We ran r2SCAN+SOC on hexagonal TiNbCo6 [P-6m2] and found that its D(E) averaged from about 0.4 eV below to about 0.4 eV above EF is 1.046 states/eV per atom.
When a tellurium atom occupying an iodine lattice site (site 2 of 3) in rhombohedral germanium diiodide [R-3m] (dopant: Te, 4.17%) is calculated with optPBE-vdW (remark: doubtful: the moment doesn't fit the electron count, so bands are partly filled on this k-mesh), the theoretical maximum bandgap in the neighbourhood of the Fermi energy is 1.674 eV and the theoretical HOMO-LUMO energy gap ΔEHL is 0.000 eV. Experimentally, undoped GeI2 (P-3m1) has a band gap of 2.59 eV (optical measurement).
When a tin atom occupying a bismuth lattice site in rhombohedral Mg2YBiO6 [R3] (1/4 substitution) is calculated with hybrid DFT (HSE06) (remark: doubtful: it includes the strain energy of another functional's geometry), the energy of substitution is -0.15 eV.
When the (110) face of monoclinic Ti2Se [C2/m] (9.8 Å thick film) is calculated with DFT (PBEsol), the theoretical band gap is 0.00 eV.
When the (100) face of tetragonal Sc5SnBi4 [I4/m] (9.4 Å thick film) is calculated with vdW-DF3-opt2, the theoretical band gap is 0.00 eV.
When the (001) face of orthorhombic Pd2B [Pnnm] (6.2 Å thick film) is calculated with r2SCAN+SOC, the E_surf is 2.01 J/m^2.
We ran DFT (r2SCAN) on a neutral Cr vacancy in Hf2WCr3 [R-3m] (24-atom cell, from the pure elements) and found that its energy of formation is 3.58 eV.
When cubic Fe5Ge3 [Im-3m] is calculated with DFT (LDA), the D(E) averaged from about 0.4 eV below to about 0.4 eV above EF is 0.849 states/eV per atom, the spin polarization near EF is 13.31 % and the maximum site-projected spin moment is 2.492 Bohr magnetons. As measured, Fe5Ge3 (B8_2, P63/mmc) has an ordered moment of 1.9 μB (for Fe, 0 K, 2d site).
When tetragonal LaAgOSe [P4/nmm] is calculated with DFT (LDA), the electron band mass is 0.22 m_0.
When the (110) face of tetragonal MgY2Au [P4/mmm] (5.2 Å thick film) is calculated with hybrid DFT (HSE06), the theoretical band gap is 0.00 eV.
We ran DFT (r2SCAN) on monoclinic Hf3Zr2CN4 [C2/m] and found that its D(E) averaged from about 0.4 eV below to about 0.4 eV above EF is 0.275 states/eV per atom.
We ran DFT (r2SCAN) on the (110) face of tetragonal NbRh4Al5 [P4/mmm] (6.3 Å thick film) and found that its D(E) averaged from about 0.2 eV below to about 0.2 eV above EF is 0.584 states/eV per atom.
We ran DFT (r2SCAN) on trigonal ScIn2Ga3N6 [P3m1] and found that its theoretical maximum bandgap in the neighbourhood of the Fermi energy is 0.908 eV and its theoretical HOMO-LUMO energy gap ΔEHL is 0.908 eV.
We ran EV93 on a vanadium atom occupying a titanium lattice site (next to 3 Al, 12 Mn and 1 Ti) in trigonal Ti3Mn8Al [P3m1] (1/9 substitution) and found that its D(E) averaged from about 0.4 eV below to about 0.4 eV above EF is 1.150 states/eV per atom.
We ran r2SCAN+D3(BJ) on the (10-10) face of rhombohedral RuCuZn2 [R-3m] (7.7 Å thick film) and found that its D(E) averaged from about 0.2 eV below to about 0.2 eV above EF is 0.574 states/eV per atom.
We ran DFT (PBEsol) on a gallium atom occupying a germanium lattice site in rhombohedral SrMg2Zn2Ge2 [R-3m] (1/8 substitution) and found that its D(E) averaged from about 0.4 eV below to about 0.4 eV above EF is 0.266 states/eV per atom.